First-principles data

Q: What does SevenNet-l3i5 (machine-learned potential) give for Nb$_{2}$PtTa$_{2}$ (Cm)?
A: The volume is 18.1 Å³ per atom.

Task: estimate the SevenNet-l3i5 (machine-learned potential) result for CoIn$_{2}$Zr$_{6}$ (P$\bar{6}$2m).
Answer: volume 21.7 Å³ per atom

Q: What does r2SCAN+D3(BJ)-ATM give for Zn2Ge2P2SbAs (P1) (+2.4% biaxial strain in the (001) plane)?
A: The volume is 22.7 Å³ per atom.

Task: estimate the rVV10 result for TlAgS (P4/nmm).
Answer: volume 24.3 Å³ per atom

Q: What does PET-MAD-S 1.6 (machine-learned potential) give for C$_{4}$MoV$_{4}$ (I4/m)?
A: The volume is 10.1 Å³ per atom.

Q: What does PBEsol give for Mg$_{3}$S$_{4}$Zn (Cmmm)?
A: The volume is 17.0 Å³ per atom.

Task: estimate the PET-MAD-S 1.6+D3(BJ) (machine-learned potential) result for CsRbCl2 (P4/mmm).
Answer: volume 32.1 Å³ per atom

Task: estimate the MACE-MPA-0 (machine-learned potential) result for GeN$_{2}$OTi (Cc).
Answer: volume 15.9 Å³ per atom

Q: What does PBEsol give for CrB-type ScSi (under an applied pressure of 2.5 GPa)?
A: The volume is 17.2 Å³ per atom.

Task: estimate the HSE06+D3 result for CaMgVI6 (P312).
Answer: volume 37.0 Å³ per atom

Q: What does PBEsol give for Mg$_{3}$NiRh$_{2}$ (Cmmm)?
A: The volume is 14.3 Å³ per atom.

Q: What does vdW-DF-cx give for CdLi$_{2}$Mg (Fm$\bar{3}$m)?
A: The volume is 18.2 Å³ per atom.

Q: What does LDA give for CdS$_{4}$Se$_{2}$Zn$_{5}$ (P3m1)?
A: The volume is 20.5 Å³ per atom.

Task: estimate the HSE06 result for BrLaO (P4/nmm) (under an applied pressure of 1.5 GPa).
Answer: volume 21.1 Å³ per atom
When BrLaO (P4/nmm) at ambient pressure is measured, the volume is 21.07 Å³/atom (diffraction).

Task: estimate the r2SCAN result for Ga5Si (P-62m).
Answer: volume 17.4 Å³ per atom

Task: estimate the r2SCAN result for AgAuIr$_{2}$Sn$_{8}$ (I4/mmm).
Answer: volume 23.2 Å³ per atom

Q: What does PET-OMAD-S (machine-learned potential) give for NaPRb$_{2}$ (P6$_{3}$/mmc) (-1.5% equibiaxial strain in (0001))?
A: The volume is 32.7 Å³ per atom.

Task: estimate the PET-OMat-S (machine-learned potential) result for Ni$_{4}$SnY (Cmmm).
Answer: volume 15.2 Å³ per atom

Q: What does PBEsol give for C$_{2}$GaMo$_{3}$ (P6$_{3}$/mmc)?
A: The volume is 12.2 Å³ per atom.

Task: estimate the r2SCAN+D3(BJ) result for AsLaSb (P$\bar{6}$m2).
Answer: volume 27.2 Å³ per atom

Q: What does PBEsol give for N$_{5}$Nb$_{2}$TaV$_{2}$ (P3m1)?
A: The volume is 9.8 Å³ per atom.

Q: What does PBEsol give for Nb$_{3}$Ti (Fm$\bar{3}$m)?
A: The volume is 17.2 Å³ per atom.

Q: What does BEEF-vdW give for H$_{4}$KNaRb$_{2}$ (Cmmm)?
A: The volume is 24.2 Å³ per atom.

Q: What does MACE-MPA-0 (machine-learned potential) give for CoPd$_{7}$ (Fm$\bar{3}$m)?
A: The volume is 15.0 Å³ per atom.

Q: What does HSE06 give for As$_{2}$K$_{3}$Na$_{2}$Rb (P3m1) (under uniaxial strain of -1% in the [11$\bar{2}$0] direction)?
A: The volume is 33.5 Å³ per atom.

Q: What does HSE06 give for F$_{6}$RhZn (R$\bar{3}$)?
A: The volume is 13.0 Å³ per atom.

Q: What does rigid-ion Morse (force field) give for CoO (R3m)?
A: The volume is 12.0 Å³ per atom.
Measurements on CoO (Fm-3m) find a volume of 9.68 Å³/atom (diffraction).

Q: What does PBEsol give for Mg$_{3}$Se$_{2}$Te (Imm2)?
A: The volume is 28.4 Å³ per atom.

Q: What does r2SCAN+D3(BJ)-ATM give for CdHgZn2Te4 (R3m)?
A: The volume is 31.4 Å³ per atom.

Q: What does r2SCANh give for the silver copper tantalum telluride Ag2CuTaTe4 (P-42m) (at 3 GPa)?
A: The volume is 28.0 Å³ per atom.

Q: What does SevenNet-l3i5+D3(BJ) (machine-learned potential) give for K2NiF4-type Ba$_{2}$O$_{4}$Zr (-3% equibiaxial strain in (001))?
A: The volume is 16.5 Å³ per atom.
In the lab, unstrained Ba2O4Zr (I4/mmm) shows a volume of 17.16 Å³/atom (diffraction).

Q: What does r2SCAN+rVV10 give for GaNiRuSi (Pmmm)?
A: The volume is 12.2 Å³ per atom.